Calculated properties

Task: estimate the GW (G0W0 from r²SCAN) result for Zn_Hg in silver mercury aluminum selenide (AgHg2AlSe4) in I-42m, #121 (on 1 of 8 sublattice sites).
Answer: calculated largest energy gap near the Fermi level 0.701 eV and calculated HOMO-LUMO gap 0.701 eV

Q: What does DFT-HSE06 give for Se_Be in beryllium oxide (BeO) in P4_2/mnm, #136 (dopant: Se, 6.25%)?
A: The calculated largest energy gap near the Fermi level is 3.261 eV and the calculated HOMO-LUMO gap is 3.261 eV.
Experimentally, undoped BeO (wurtzite, P63mc) has a band gap of 10.6 eV.